DFT results

Compound; Symmetry; Theory; Quasiparticle band gap from QSGW including vertex corrections [eV]; Smallest direct gap in vertex-corrected quasiparticle self-consistent GW [eV]; experiment
rhombohedral Sc2CF2; R-3m; QSGW with the vertex; 2.30; 2.73; -
RbBe2PS; I4mm; QSGW with the vertex; 3.46; 3.53; -
tetragonal ordered Cs0.5Rb0.5Cl; P4/mmm; QSGW with the vertex; 8.58; 8.58; -
cubic Na3TaS4; P-43m; QSGW with the vertex; 5.96; 6.07; -
rhombohedral LiYS2; R-3m; QSGW with the vertex; 3.57; 4.69; -
half-Heusler TaRhSn; -; QSGW with the vertex; 1.30; 1.67; -
zinc-blende AlP; F-43m; QSGW with the vertex; 2.71; 4.37; band gap = 2.45 eV (zincblende, 298 K, indirect), smallest direct gap = 3.58 eV (zincblende, 300 K)
CaZn2P2; P-3m1; QSGW with the vertex; 1.82; 2.20; -
tetragonal NaAuF4; I4/mcm; QSGW with the vertex; 7.17; 7.17; -
InBr; Cmcm; QSGW with the vertex; 1.99; 2.42; band gap = 2.13 eV (an indirect exciton gap, at 2 K, by wavelength-modulated absorption, on a single crystal), smallest direct gap = 2.33 eV (2 K, polarised reflection)
tetragonal CaSb2O4; I4/mmm; QSGW with the vertex; 2.58; 2.94; -
cubic Ba2Sn; Fm-3m; QSGW with the vertex; 0.67; 0.67; -
monoclinic BiBr; C2/m; QSGW with the vertex; 1.46; 1.58; -
rock-salt CaO; Fm-3m; QSGW with the vertex; 7.32; 7.75; band gap = 6.9 eV (direct, from optical data), smallest direct gap = 7.08 eV (assigned to Γ though others put the least direct gap at X, at an unstated temperature)